InGaSe2 (space group P3m1, #156), two-dimensional (2D) nanosheet, 4 layers by PBE+D3(BJ) -> theoretical band gap Eg 0.6 eV
La3Ac (space group Pm-3m, #221) by r²SCAN -> density of states N(E) averaged over approximately EF ± 0.4 eV 1.622 states/eV per atom, alloy formation energy referenced to the Fm-3m phases of actinium and lanthanum 4.954 meV per atom
defect chalcopyrite cadmium indium telluride (space group I-4, #82), Sb substituting for Cd, 1 in 5 by MACE-MPA-0 (machine-learned potential) -> ΔE_sub 1.8 eV
Ti2CrN3 (10-10) surface (space group P-3m1, #164), 7.7 Å film by LDA -> density of states N(E) averaged over approximately EF ± 0.2 eV 0.456 states/eV per atom, spin polarisation in the vicinity of the Fermi level 13.15 %, largest local magnetic moment (spin contribution) 1.820 μ_B
Zr6AlSn (space group Pm-3, #200) by LDA -> density of states N(E) averaged over approximately EF ± 0.4 eV 1.225 states/eV per atom
Ti2NbCN2 (space group Imm2, #44), P substituting for N (site 2 of 2), 10% P by r²SCAN -> density of states N(E) averaged over approximately EF ± 0.4 eV 0.382 states/eV per atom
arsenious sulfide (space group P-1, #2), two-dimensional (2D) nanosheet, 2 layers by LDA -> electron affinity (EA) 3.6 eV
Li8HfO6 (space group R-3), N substituting for O, 16.7% N by GGA-PBEsol -> total spin moment per cell 1 μ_B, largest local magnetic moment (spin contribution) 0.502 μ_B
MnVO4 (100) surface (space group Cmmm, #65), 12.6 Å film by RPBE -> density of states N(E) averaged over approximately EF ± 0.2 eV 0.301 states/eV per atom, spin polarisation in the vicinity of the Fermi level 99.61 %, largest local magnetic moment (spin contribution) 3.245 μ_B
H4NF (space group P6_3mc, #186), neutral vacancy on the H sublattice (site 2 of 2), 36-atom cell by GGA-PBE (remark: doubtful: the cell isn't fully relaxed) -> total spin moment per cell 1.001 μ_B, largest local magnetic moment (spin contribution) 0.646 μ_B
Mo3WSi8 (space group Immm), (010) surface, 7.9 Å film by WC (remark: doubtful: it includes the strain energy of another functional's geometry) -> surface formation energy 2.6 J m-2
NaCl-type gadolinium monosulfide (110) surface, 5.9 Å film by GGA-PBEsol (remark: not the ground state) -> surface formation energy 1.2 J m-2
ZrSnS2Se2 (space group Pm, #6), two-dimensional (2D) nanosheet, 2 layers by r2SCAN+rVV10 -> workfunction 6.1 eV
lead sulphite (space group P2_1/m, #11) by GGA-PBEsol -> volume per atom 14 Å³ per atom; vs measured: volume = 14.77 Å³/atom (diffraction)
Bi4Sb2Te9 (space group C2/m, #12) by PET-OMAD-S+D3(BJ) (machine-learned potential) (remark: without LO-TO splitting) -> top zone-centre optical mode 151 cm-1
PtNi3Al4 (100) surface (space group Cmmm, #65), 14.6 Å film by GGA-PBEsol -> mean NN distance 2.472 Å, film thickness t from the outermost nuclear positions 14.25 Å, smallest interatomic separation 2.413 Å